MACE-MPA-0 (machine-learned potential) gives Al1 Fe1 La2 O6 (#148) (remark: not the ground state) a B_0 of 164 GPa.

PBE gives the bcc iron (111) surface (#229) (4.9 Å thick layer) an electron spin polarization in an energy window around E_F of -43.60 % and a largest atomic spin magnetic moment of 2.812 μB.

PBE0@PBE gives the S1 Se1 Te1 Zn3 (112̄0) surface (#156) (4.1 Å thick layer) an IP of 6.85 eV.

PBE+D3 predicts that neutral Ge on the Si site (Ge_Si) (site 5 of 8) in C3 Ge1 Si8 (#156) (relative to the pure elements, supercell of 36 atoms) (remark: doubtful: it includes the strain energy of another functional's geometry) has an E_f of 0.45 eV.

PBE gives Ba2ZrSnO6 (Fm-3m) a v_L (polycrystal) of 6.354 km/s, a v_t (polycrystal) of 3.749 km/s and an elastic-constant Debye temperature T_D of 501.4 K.

r2SCAN gives a free-standing 2D crystal of Nb1 Te4 W1 (#8) (2L) a work function Φ of 5.04 eV.

PET-OMAD-S (machine-learned potential) predicts that the C40 niobium disilicide (0001) surface (#180) (4.4 Å thick layer) has a surface energy γ of 2.10 J/m2.

PBE+D3(BJ) predicts that Se1 Te1 W1 (#12) has a computed minimum direct band gap of 1.034 eV.

PET-OMat-S (machine-learned potential) gives the (10-10) surface of MnNiS2 (R-3m) (3.8 Å film) a surface energy γ of 0.14 J/m2.

r2SCAN predicts that the Cl6 Cs5 Rb1 (101̄0) surface (#164) (12.6 Å thick layer) has a CBM depth below vacuum of 1.61 eV.

r2SCAN predicts that palladium silicide (Pd₂Si) (#189) has a density of states within about 0.4 eV of the Fermi energy of 0.207 states/eV per atom.

PBEsol predicts that the Ni1 Pt1 V1 (100) surface (#44) (5.3 Å thick layer) has a work function Φ of 4.74 eV.

PBE+D3(BJ) gives a neutral C interstitial in C5Si (P3m1) (under +0.75% of biaxial strain in the (0001) plane ({111} on the underlying cubic axes), 54-atom cell) (remark: doubtful) a total spin moment per cell of 0.438 μB and a largest atomic spin magnetic moment of 0.216 μB.

PBE+D3(BJ) gives SbAsNb2O8 (Pm) (remark: doubtful: the cell and its end members may not have kept one structure) a ΔH_mix relative to AsNbO₄ (Pmn21) and SbNbO₄ (Pmn21) of -2.704 meV per atom.

LDA predicts that a free-standing 2D crystal of Ge4 H1 (H → F in the outermost H layer) (remark: doubtful) has a work function Φ of 7.14 eV.

HSE06@PBE gives the (110) surface of potassium triselenide (K₂Se₃) (#36) (12.0 Å thick layer) a computed minimum direct band gap of 1.730 eV.

r2SCAN gives neutral Au on the Ag site (Au_Ag) in L12 Au₃Ag (#221) (in the silver-rich limit, using a cell of 32 atoms) an E_f of 0.30 eV.

LAK predicts that BST50 (BaSrTi₂O₆) (#107) (remark: doubtful: it includes the strain energy of another functional's geometry) has an enthalpy of formation of -3.46 eV atom⁻¹.

r2SCAN predicts that a (110) slab of Fe1 Mn1 Pd1 Si1 (about 8 Å thick, with cobalt in place of the outermost iron) has a density of states within about 0.2 eV of the Fermi energy of 0.409 states/eV per atom, an electron spin polarization in an energy window around E_F of 13.22 % and a largest atomic spin magnetic moment of 3.954 μB.

LAK gives Ga substituting for Al in MgAlB4 (Immm) (1 in 4) a density of states within about 0.4 eV of the Fermi energy of 0.124 states/eV per atom.

PET-OMat-S (machine-learned potential) predicts that A15 Nb₃Si has a volume per atom of 16.8 Å³ per atom. Measurements on Nb3Si (Pm-3m) find a volume of 18.79 Å³/atom (diffraction).

LDA predicts that the (010) surface of InI (Cmcm) (12.4 Å film) has a surface energy γ of 0.20 J/m2.

PBE+D3(BJ) gives neutral Se on the Bi site (Se_Bi) in Bi1 Sb1 Se1 Te2 (#2) (supercell of 30 atoms) a mean outward displacement of first-shell atoms from the defect site of -0.035 Å and a largest displacement magnitude among host-lattice atoms of 0.247 Å.

PBEsol predicts that the Fe1 Mn1 Ni2 (110) surface (#123) (3.7 Å thick layer) has a total magnetic moment per atom of 2.10 μ_B/atom.